Simulation summary

PBEsol run on YRu4Al8 intermetallic in I4/mmm finished: V/N = 15.6 A^3/atom
PBEsol run on B3AlN2As2 in P3m1 finished: formation energy = -0.21 eV atom⁻¹
PBEsol run on matlockite-type BaFBr in P4/nmm, ε_[110] = -2.4%, uniaxial finished: minimum optical phonon frequency ω_min at the Γ point (imaginary modes negative) = 72.21 1/cm, average ε∞ = 3.392, direction-averaged n(0) = 1.842; vs measured: unstrained BaFBr (P4/nmm): refractive index 1.724 (powder, at 589 nm, along c, grain immersion in white light)
LDA run on ZrCd3 intermetallic in Pm-3m finished: formation energy = -0.17 eV atom⁻¹